DFT results

Compound  Symmetry  Case  Theory  Static refractive index in the independent-particle approximation  Static birefringence Δn (IPA)  lab value
Ba2NH  R-3m  gap: HSE06, wavelength: 589, thickness: 500  r2SCAN+rVV10 with independent particles and HSE06's gap, at long wavelengths  2.40  0.000  -
YBiO2I2  P4mm  gap: HSE06, wavelength: 775, thickness: 500  r2SCAN with independent particles and HSE06's gap, at long wavelengths  2.39  0.162  -
BaYCuSe3  Cmcm  gap: HSE06, wavelength: 589, thickness: 500  r2SCAN with independent particles and HSE06's gap, at long wavelengths  2.53  0.077  -
ZnSc2S4  Fd-3m  gap: G0W0, wavelength: 480, thickness: 500  r2SCAN+rVV10 with independent particles and G0W0's gap, at long wavelengths  2.47  0.000  -
β-Mn2V2O7  -  gap: HSE06, wavelength: 589, thickness: 500  r2SCAN+U with independent particles and HSE06's gap, at long wavelengths  2.33  0.168  -
scheelite-type LiBiF4  -  gap: HSE06, wavelength: 589, thickness: 500  r2SCAN with independent particles and HSE06's gap, at long wavelengths  1.69  0.021  -
CsPH2  P21/m  gap: G0W0, wavelength: 589, thickness: 500  r2SCAN with independent particles and G0W0's gap, at long wavelengths  1.67  0.066  -
Cs2LiAlSb2  Ibam  gap: HSE06, wavelength: 589, thickness: 500  r2SCAN+rVV10 with independent particles and HSE06's gap, at long wavelengths  2.73  0.218  -
KCaBi  P4/nmm  gap: HSE06, wavelength: 589, thickness: 500  r2SCAN+rVV10 with independent particles and HSE06's gap, at long wavelengths  2.64  0.050  -
GeP2  Pbam  gap: G0W0, wavelength: 589, thickness: 500  r2SCAN with independent particles and G0W0's gap, at long wavelengths  2.96  0.191  -
Sr2CoH5  P4/nmm  gap: HSE06, wavelength: 589, thickness: 500  r2SCAN with independent particles and HSE06's gap, at long wavelengths  2.55  0.346  -
GdOF  I4/m  gap: HSE06, wavelength: 589, thickness: 500  r2SCAN with independent particles and HSE06's gap, at long wavelengths  1.61  0.066  GdOF (phase not stated): refractive index 1.8 (at 589 nm)
ScGa3N4  Pm-3m  gap: HSE06, wavelength: 589, thickness: 500  r2SCAN with independent particles and HSE06's gap, at long wavelengths  2.71  0.000  -
CuPSe4  C2/c  gap: HSE06, wavelength: 589, thickness: 500  r2SCAN with independent particles and HSE06's gap, at long wavelengths  2.73  0.726  -
Pd3BrCl5  P-1  gap: HSE06, wavelength: 2000, thickness: 500  r2SCAN+rVV10 with independent particles and HSE06's gap, at long wavelengths  2.18  0.611  -
ordered HgBr0.5Cl0.5  I4mm  gap: HSE06, wavelength: 589, thickness: 500  r2SCAN+rVV10 with independent particles and HSE06's gap, at long wavelengths  2.31  0.578  -
CsCdBr3  Imma  gap: HSE06, wavelength: 589, thickness: 500  r2SCAN+rVV10 with independent particles and HSE06's gap, at long wavelengths  1.94  0.001  CsCdBr3 (P63/mmc): refractive index 1.76 (at 1000 nm, quoted in a review table)
LiCaP  Pnma  gap: HSE06, wavelength: 589, thickness: 500  r2SCAN with independent particles and HSE06's gap, at long wavelengths  2.68  0.029  -
RbKO  Pnma  gap: HSE06, wavelength: 589, thickness: 500  r2SCAN+rVV10 with independent particles and HSE06's gap, at long wavelengths  1.77  0.026  -
BaB2O3F2  P31m  gap: HSE06, wavelength: 589, thickness: 500  r2SCAN with independent particles and HSE06's gap, at long wavelengths  1.63  0.009  -
In2TiBr6  P4/mnc  gap: HSE06, wavelength: 589, thickness: 500  r2SCAN+rVV10 with independent particles and HSE06's gap, at long wavelengths  2.49  0.010  -
Na2SrSe2  P-3m1  gap: G0W0, wavelength: 589, thickness: 500  r2SCAN+rVV10 with independent particles and G0W0's gap, at long wavelengths  1.95  0.004  -
Si  P6122  gap: HSE06, wavelength: 589, thickness: 500  r2SCAN with independent particles and HSE06's gap, at long wavelengths  3.17  0.021  Si (diamond, Fd-3m): refractive index 3.45 (298 K)
CsAu3S2  P-3m1  gap: HSE06, wavelength: 1550, thickness: 500  r2SCAN+rVV10 with independent particles and HSE06's gap, at long wavelengths  2.44  0.226  -